Calculated properties

L12 Pd3Ti (Pm-3m), under uniaxial strain of -0.8% in the [001] direction by PBEsol => ρ 10.56 g/cm³, mean nearest-neighbour (NN) spacing 2.728 Å, smallest first-neighbour distance of titanium 2.728 Å, longest Ti–neighbour distance in the first coordination sphere 2.742 Å, ⟨ε_⊥⟩ 0.287 %
beta-cristobalite SiO2 (I-42d), under uniaxial strain of -2% in the [001] direction by PBEsol => cell length a 5.033 Å, unit cell dimension c 7.205 Å, ρ 2.187 g/cm³, mean nearest-neighbour (NN) spacing 1.620 Å, smallest first-neighbour distance of oxygen 1.620 Å, longest O–neighbour distance in the first coordination sphere 1.620 Å; vs expt.: unstrained SiO2 (hexagonal quartz-like): density = 2.65 g/cm³; unstrained SiO2 (β-cristobalite, I-42d): a = 5.07, c = 7.17 Å
InLiSe2 (R-3m) by LDA (remark: doubtful: it includes the strain energy of another functional's geometry) => E_form -0.82 eV/atom
InSc2N3 (I4/mmm), (001) biaxial strain, ε = +0.75% by PBEsol => lowest optical phonon frequency at Γ (imaginary shown as negative) 131.0 cm^-1, Tr(κ_L)/3 at room temperature 14.33 W/m·K, in-plane (⊥ c) lattice thermal conductivity at room temperature 16.13 W/m·K, average κ_L at room temperature (isotopically pure) 14.34 W/m·K
B1 ZrN by PBEsol => frequency of the highest optical mode at Γ in the computed cell 500.0 cm^-1, Poisson's ratio (Voigt–Reuss–Hill average) 0.254, polycrystalline longitudinal elastic wave velocity v_l 8.075 km s⁻¹, transverse sound velocity v_t of the polycrystalline aggregate 4.638 km s⁻¹, Debye temperature from elastic constants 673.4 K; vs expt.: Poisson's ratio = 0.22 (sound velocity), Debye temperature = 515 K (B1, calorimetric, computed per mole of metal atoms only, low-temperature specific heat)
BAlN2 (R3m) by r2SCAN+D4 => effective mass of electrons 0.42 m₀
perovskite CdCsF3, +2% biaxial strain in (001), no Poisson relaxation by PBEsol => effective mass of electrons 0.40 m₀
LuBS3 (R-3c) by PET-OMAD-S (machine-learned potential) => elastic constant C44 25.49 GPa, Poisson's ratio (Voigt–Reuss–Hill average) 0.340, polycrystalline longitudinal elastic wave velocity v_l 4.526 km s⁻¹, transverse sound velocity v_t of the polycrystalline aggregate 2.229 km s⁻¹, Debye temperature from elastic constants 271.9 K
ZrHfCSi (P4/mmm) by r²SCAN => average DOS within approximately ±0.2 eV of the Fermi level 0.150 states/eV per atom, mean Fermi velocity ⟨v_F⟩ 5.044 10⁵ m/s, G_VRH 99.57 GPa, VRH-averaged elastic modulus E 246.4 GPa, elastic constant C11 289.8 GPa, elastic constant C12 122.7 GPa
ZnSiN2 (R-3m), (0001) biaxial strain, ε = -0.8% by PBEsol => computed smallest valence-to-conduction band gap at the same k-point 2.919 eV
rocksalt TiC (Fm-3m) by optB88-vdW => average DOS within approximately ±0.4 eV of the Fermi level 0.165 states/eV per atom, directionally averaged bare plasma frequency 3.496 eV, ρ_0λ averaged over transport directions 24.34 10⁻¹⁶ Ω m²
AlScN2 (P-4m2), (001) biaxial strain, ε = -1.6% by PBEsol => elastic constant C33 262.1 GPa, elastic constant C44 61.55 GPa, strain-induced change in total energy 3.813 meV atom⁻¹, mean in-plane stress σ_∥ (positive = tensile) -3.164 GPa, Poisson's ratio (Voigt–Reuss–Hill average) 0.364, polycrystalline longitudinal elastic wave velocity v_l 8.511 km s⁻¹